Within PBEsol, LaScO₃ (space group P6₃/mmc) (+3% uniaxial deformation along [0001]) (remark: without LO-TO splitting) is found to have a highest optical phonon frequency at Γ of 651 1/cm. Within MACE-MPA-0 (machine-learned potential), InAlPSb (space group R3m) (remark: without LO-TO splitting) is found to have a highest optical phonon frequency at Γ of 410 1/cm. Within PET-MAD-S 1.6 (machine-learned potential), Cs₂NaF₃ (space group P3̄m1) (remark: without LO-TO splitting) is found to have a highest optical phonon frequency at Γ of 288 1/cm. ThPdSn (space group F4̄3m) was studied in LDA (remark: without LO-TO splitting), where its highest optical phonon frequency at Γ equals 143 1/cm. Within PBEsol, a nanosheet of WSSe (in-plane strain: -1.6%, biaxial) (remark: without LO-TO splitting) is found to have a highest optical phonon frequency at Γ of 425 1/cm. Within PBE, InCuOTe (space group Pmm2) (remark: without LO-TO splitting) is found to have a highest optical phonon frequency at Γ of 399 1/cm. Within GFN1-xTB (tight binding), Cu₃Br₂I (space group I4/mmm) (remark: without LO-TO splitting) is found to have a highest optical phonon frequency at Γ of 157 1/cm. SnPbSi₆ (space group R3m) (in the unit cell of SnGeSi₆) was studied in GFN1-xTB (tight binding) (remark: without LO-TO splitting), where its highest optical phonon frequency at Γ equals 469 1/cm. MgHgZn₂O₄ (space group P3m1) was studied in MACE-MPA-0 (machine-learned potential) (remark: without LO-TO splitting), where its highest optical phonon frequency at Γ equals 544 1/cm. Within PET-OMAD-S (machine-learned potential), In₆GaAlP₈ (space group Pm) (remark: without LO-TO splitting) is found to have a highest optical phonon frequency at Γ of 407 1/cm. AlInO3 (space group R3c) was studied in PBEsol (remark: without LO-TO splitting), where its highest optical phonon frequency at Γ equals 676 1/cm. Within PBEsol+U, LiCrAsBr (space group P3m1) (remark: without LO-TO splitting) is found to have a highest optical phonon frequency at Γ of 313 1/cm. Within LDA, Al₂NP (space group P3m1) (remark: without LO-TO splitting) is found to have a highest optical phonon frequency at Γ of 659 1/cm. Within r2SCAN, YScIn₂N₄ (space group R3̄m) (-4.5% strain along the [112̄0] axis, no transverse cell relaxation) (remark: without LO-TO splitting) is found to have a highest optical phonon frequency at Γ of 636 1/cm. Within PBEsol, wurtzite BeTe (space group P63mc) (-2.25% biaxial strain in the (0001) plane, other dimensions held) (remark: without LO-TO splitting) is found to have a highest optical phonon frequency at Γ of 532 1/cm. Experimentally, BeTe (F-43m) has a highest zone-centre phonon of 461 cm⁻¹ (film, Raman scattering). Li2CdPb (space group Fm-3m) (on the lattice of Li2MgPb) was studied in r2SCAN (remark: without LO-TO splitting), where its highest optical phonon frequency at Γ equals 288 1/cm. Within MACE-MPA-0 (machine-learned potential), LuScSi₂O₇ (space group C2) (remark: without LO-TO splitting) is found to have a highest optical phonon frequency at Γ of 1064 1/cm. Within PET-OMat-S (machine-learned potential), MnFe2NiB2 (space group Fmm2) (remark: without LO-TO splitting) is found to have a highest optical phonon frequency at Γ of 532 1/cm. RbAgO (space group P4/nmm) was studied in MACE-MPA-0 (machine-learned potential) (remark: without LO-TO splitting), where its highest optical phonon frequency at Γ equals 543 1/cm. Within SevenNet-l3i5 (machine-learned potential), CuGaO2 (space group P3m1) (remark: without LO-TO splitting) is found to have a highest optical phonon frequency at Γ of 613 1/cm. Experiment gives CuGaO2 (rhombohedral delafossite, R-3m) a highest zone-centre phonon of 729 cm⁻¹ (Raman spectroscopy). Within PBE+D3, Al2AsP (space group P3m1) (+1.5% biaxial strain in the (10-10) plane) (remark: without LO-TO splitting) is found to have a highest optical phonon frequency at Γ of 404 1/cm. Within PBE+D3(BJ), Al₃B₃N₅P (space group P3m1) (remark: without LO-TO splitting) is found to have a highest optical phonon frequency at Γ of 1124 1/cm. Within PBEsol, Hf₂ZrO₆ (space group Immm) (remark: without LO-TO splitting) is found to have a highest optical phonon frequency at Γ of 662 1/cm. HgSnSTe (space group P4/mmm) was studied in PET-OMat-S (machine-learned potential) (remark: without LO-TO splitting), where its highest optical phonon frequency at Γ equals 161 1/cm.